Computed values

| compound | space group | system | method | remark | result | expt. |
|---|---|---|---|---|---|---|
| rock-salt LiCl | Fm-3m | - | SCAN | - | formation energy per atom -2.10 eV/atom | formation enthalpy = -409 kJ/mol (298 K, thermochemical tables) |
| cadmium orthosilicate | Fddd, orthorhombic | - | MS2 | - | volume per atom 12.5 A^3/atom | - |
| EuIn2As2 | P63/mmc | - | PBE0 | - | formation energy per atom -0.75 eV/atom | - |
| AlB2-type magnesium diboride | - | - | B3LYP | - | volume per atom 9.6 A^3/atom | volume = 9.68 Å³/atom (diffraction) |
| dolerophanite (copper oxysulfate) | - | - | rev-vdW-DF2 | - | m_spin(Cu) 0.49 μ_B | ordered moment = 0.86 μB (monoclinic dolerophanite, for Cu, 1.5 K, neutron powder diffraction) |
| LaRh | Cmcm, orthorhombic | - | BLYP | - | unit cell dimension a 4.070 Å; lattice parameter b 11.670 Å; length of lattice vector c 4.295 Å | - |
| hausmannite (manganese(II,III) oxide) | - | - | r²SCAN | - | volume per atom 11.1 A^3/atom | volume = 11.21 Å³/atom (diffraction) |
| zincospiroffite (Zn₂Te₃O₈) | - | - | B3LYP | it relaxed far from the starting structure; of the electrons alone, at long wavelengths | optical refractive index 1.87; optical birefringence 0.256 | - |
| 1T-titanium diselenide | - | - | HSEsol | - | computed energy band gap 0.00 eV | band gap = 0.08 eV (1T, normal state (1x1x1), 300 K, ARPES) |
| chalcopyrite AgInSe2 | I-42d | on the r2SCAN+rVV10 structure | r2SCANh | - | computed min. direct gap 0.94 eV | band gap = 1.18 eV |
| iron pyroborate | P-1, triclinic | - | HSEsol | in its own antiferromagnetic order | total magnetic moment per atom 0.00 μB/atom | - |
| Eu₃In₂P₄ | Pnnm, orthorhombic | - | optB86b-vdW | - | unit cell dimension a 6.447 Å; lattice parameter b 15.845 Å; length of lattice vector c 4.297 Å | a = 6.699, b = 16.097, c = 4.271 Å (90 K, diffraction, on the paper's own axes) |